| compound | space group | system | functional | remark | result | experimental value |
|---|---|---|---|---|---|---|
| θ-Al₂Cu | - | - | r²SCAN+D3(BJ) | doubtful: it includes the strain energy of another functional's geometry | energy of formation -0.15 eV per atom | formation enthalpy -9.75 kcal/mol (298 K) |
| V₄AlSn intermetallic | I422 | keeping the Ta₄AlSn lattice | LDA | - | density of states within about 0.2 eV of the Fermi level 1.021 states/eV per atom | - |
| cotunnite-type PbBr₂ | - | - | HSE06 | - | volume 33.1 Å³ per atom | volume 30.32 Å³/atom (diffraction) |
| ordered Cd₀.₂Hg₀.₆Mg₀.₂Se | Imm2 | 4.5 GPa | EV93 | - | computed band gap 0.62 eV | - |
| VWMoPd intermetallic | P4mm | P4mm chemical order, 43% hetero-pairs | r²SCAN | - | volume 14.9 Å³ per atom | - |
| yttrium iridium germanide (YIrGe₂) | Cmcm | - | PBEsol | - | density of states within about 0.2 eV of the Fermi level 0.419 states/eV per atom; shear modulus (Hill average) 33.57 GPa; Young's modulus (Hill average) 92.25 GPa; Poisson's ratio (Hill average) 0.374; longitudinal speed of sound in a polycrystal 4.234 km/s; transverse speed of sound in a polycrystal 1.899 km/s | - |
| WRuCu | I4mm | - | AM05 | - | density of states within about 0.2 eV of the Fermi level 0.894 states/eV per atom; mean Fermi velocity 2.226 10⁵ m/s | - |
| Sr3LiPd3 | Cmcm | +1.8% shear strain between [010] and [100] | r²SCAN | - | mean distance to the nearest neighbour 2.873 Å; shortest distance from Sr to its first shell of neighbours 3.086 Å; longest distance from Sr to its first shell of neighbours 3.940 Å | - |
| NiZn₂Al intermetallic | P6₃/mmc | - | PET-OMat-S (machine-learned potential) | - | volume 14.0 Å³ per atom | - |
| Hf₂NbSi₂Ge | Cmmm | - | PBEsol | - | energy of formation -0.47 eV per atom | - |
| PuTl₃ intermetallic | Pm-3m | - | PBEsol+SOC | - | density of states within about 0.4 eV of the Fermi level 1.499 states/eV per atom; largest spin moment on one atom 5.051 μB; largest orbital moment on one atom, in size 2.511 μB | - |
| IrGa | Pnma | - | PBEsol | - | bulk modulus 190 GPa | - |
| chromium nickel gallium carbide (Cr₄NiGaC₂) | P-6m2 | uniaxial [11-20] strain of +1.5%, laterally clamped | PBEsol | - | reflectance at 589 nm 60.89 %; refractive index at 589 nm 3.243; extinction coefficient at 589 nm 3.894; refractive index at 193 nm 1.567; extinction coefficient at 193 nm 2.827 | - |
| V₃WFe₂ intermetallic | P4/mmm | - | TM | doubtful | net moment 0.21 μB per atom | - |
| BaAu intermetallic | Pm-3m | - | PET-MAD-S 1.6 (machine-learned potential) | - | volume 31.5 Å³ per atom | BaAu (Pnma): volume 32.83 Å³/atom (diffraction) |
| tin germanide (Sn₂Ge) | Fm-3m | - | rSCAN | - | computed band gap 0.00 eV | - |
| MoRh intermetallic | P4/mmm | - | MN12-SX | - | computed band gap 0.00 eV | MoRh (phase not stated): band gap 0 eV (a metal, no gap) |
| SnSiGeO₆ | P1 | - | r²SCAN | - | volume 14.4 Å³ per atom | - |
| Cd2PtSSe2 | P-3m1 | - | HSE06 | - | computed band gap 0.00 eV | - |
| indium selenide (In₃Se) | Imm2 | keeping the In₃Te lattice | LDA | - | density of states within about 0.2 eV of the Fermi level 0.324 states/eV per atom; mean Fermi velocity 8.790 10⁵ m/s | - |
| LiMgSeH | R-3m | - | PET-OMat-S (machine-learned potential) | - | volume 18.6 Å³ per atom | - |
| scandium yttrium gallium nitride (Sc₃Y₂Ga₂N₇) | R3m | keeping the Sc₃In₂Ga₂N₇ lattice | HSE06 | - | computed band gap 1.29 eV | - |
| LuBiC₃N₆ | R3 | +2% biaxial (0001) strain at constant perpendicular cell length | r²SCAN | - | energy relative to the unstrained cell 3.105 meV/atom; mean in-plane stress, positive in tension 1.907 GPa | - |
| C₂₈H₃₀O₂S₂ | P-1 | - | LDA | - | hole mass (harmonic mean over directions) 2.740 m_e | - |